PBEsol run on zinc indium sulfide [Ama2, orthorhombic] finished: electron effective mass m* = 0.17 m₀
HSE06@PBE run on Hf3GeO8 [P-43m], +2% biaxial strain in the (111) plane, other dimensions held finished: calculated minimum direct energy gap = 6.040 eV
PBE run on GaB2P3 [Cmc21], +2.4% biaxial strain in the (100) plane finished: a-axis lattice constant = 3.363 Å, b = 18.50 Å, c-axis lattice parameter = 5.791 Å, crystallographic density Dx = 3.397 g/cc, average distance from each atom to its closest neighbor = 2.063 Å, distance from boron to the closest atom in its first coordination shell = 2.007 Å
PBE run on RuCoB [Fmmm] finished: magnetization M = 0.51 μB per atom
vdW-DF2 run on Ge3Sn3N8 [R3, rhombohedral] finished: calculated minimum direct energy gap = 0.834 eV
GFN1-xTB (tight binding) run on Ge5Si3 [P3m1, trigonal], under 2 GPa finished: atomic volume = 22.8 Å³ per atom
PET-MAD-S 1.6 (machine-learned potential) run on 6H-silicon carbide [P63mc, hexagonal], initial space group P63mc, form 1 finished: relative total energy (R3m phase taken as zero) = -1.76 meV atom⁻¹
PBEsol run on ZrTaTi2Si4 [Pmmm, orthorhombic] finished: electronic density of states near the Fermi level (within about 0.4 eV) = 0.552 states/eV per atom
r2SCAN+rVV10 run on Hf2TaS3Se3 [P3m1, trigonal] (remark: doubtful: it includes the strain energy of another functional's geometry) finished: formation enthalpy = -1.47 eV per atom
RPBE run on InAl [R-3m, rhombohedral], under 2 GPa finished: electronic density of states near the Fermi level (within about 0.2 eV) = 0.422 states/eV per atom, avg. Fermi velocity vF = 14.00 10⁵ m/s
GFN1-xTB (tight binding) run on zinc-blende GaN [F-43m], +1.2% biaxial strain in the (110) plane finished: atomic volume = 13.1 Å³ per atom [experiment: unstrained GaN (P63mc): volume 11.52 Å³/atom (diffraction)]
PBE+U run on GdFeCo3B [P6/mmm, hexagonal] finished: calculated gap between occupied and unoccupied bands at the sampled k-points (may overestimate the band gap, reported as 0 below 0.1 eV) = 0.00 eV
PET-MAD-S 1.6 (machine-learned potential) run on Ga3YN4 [P-43m, cubic], in the unit cell of Ga3InN4 finished: bulk modulus B0 = 193 GPa
PBE run on fcc rhodium finished: electronic density of states near the Fermi level (within about 0.2 eV) = 1.400 states/eV per atom, avg. Fermi velocity vF = 5.797 10⁵ m/s, Hill-averaged shear modulus GH = 150.6 GPa, E_Hill = 377.2 GPa, c11 = 405.9 GPa, c12 = 177.4 GPa [experiment: shear modulus 153 GPa, Young's modulus 386 GPa (fcc), C11 412.6 GPa (single crystal, 300 K), C12 194 GPa (single crystal)]
PET-OMat-S (machine-learned potential) run on Mo5B2Si (T2), under 15 GPa finished: atomic volume = 12.1 Å³ per atom [experiment: Mo5B2Si (I4/mcm) at ambient pressure: volume 12.46 Å³/atom (diffraction)]
PET-OMat-S (machine-learned potential) run on SnSi3O8 [C2/m], +2% uniaxial strain along [010] finished: atomic volume = 9.1 Å³ per atom
PBE run on potassium lutetium sulfide [R-3m, rhombohedral] finished: bulk modulus B0 = 46 GPa
PBEsol run on ZrTi3Si4 [Pmc21], Pmc21 order with 40% unlike pairs finished: electronic density of states near the Fermi level (within about 0.4 eV) = 0.389 states/eV per atom, relative energy vs. P21/m ordering = -2.349 meV atom⁻¹
vdW-DF-cx run on Mg3Zn4S3Se4 [Imm2, orthorhombic], -3% isotropic strain within the (001) plane finished: atomic volume = 22.9 Å³ per atom
LDA run on PtAuNi2Si2 [P3m1, trigonal] finished: atomic volume = 13.5 Å³ per atom
PBEsol run on Zn2Sn2P3As [C2], -1% biaxial strain in the (010) plane finished: directional harmonic mean hole mass ⟨1/mh*⟩⁻¹ = 0.115 m₀, energy difference ΔE with respect to the unstrained lattice = 1.626 meV atom⁻¹, direction-averaged in-plane stress σip (positive for tension) = -1.072 GPa
PBEsol run on Hf3ZrO8 [Pmm2, orthorhombic], +0.8% isotropic strain within the (100) plane finished: atomic volume = 11.0 Å³ per atom
r2SCAN run on Ta2Nb2AsP3 [Pmm2] finished: atomic volume = 16.2 Å³ per atom
PBEsol run on cubic perovskite lead hafnate finished: formation enthalpy = -2.52 eV per atom
PET-OMAD-S (machine-learned potential) run on ScGaN2 [P4/mmm, tetragonal] finished: atomic volume = 10.4 Å³ per atom
LDA run on rock-salt titanium nitride finished: total DOS at the Fermi energy = 0.399 states/eV per atom, avg. Fermi velocity vF = 7.442 10⁵ m/s
PBEsol run on TiTaRu2 [P4/mmm, tetragonal] finished: lowest optical phonon frequency at Γ (imaginary shown as negative) = 130.7 cm^-1
PBEsol run on Y2ScInN4 [R-3m] finished: atomic volume = 13.2 Å³ per atom
LDA (VWN) run on ZrWS4 [P-6m2, hexagonal] finished: calculated E_gap = 0.00 eV
PBE run on Ti3Mo2N5 [R-3m, rhombohedral] (remark: doubtful: it includes the strain energy of another functional's geometry) finished: formation enthalpy = -1.10 eV per atom
PBE run on TiPtSi [Pnma] (remark: without LO-TO splitting) finished: maximum zone-center phonon frequency (no LO-TO splitting) = 433 cm^-1
r2SCANh run on BST50 [R3m, rhombohedral], (0001)-plane biaxial strain: +2%, cell clamped out of plane finished: calculated E_gap = 3.55 eV [experiment: Ba0.5Sr0.5TiO3 (alloy, Pm-3m): optical gap 3.2 eV (film, spin-coated at 8000 rpm on Si, annealed at 850 C, Tauc plot from reflectance)]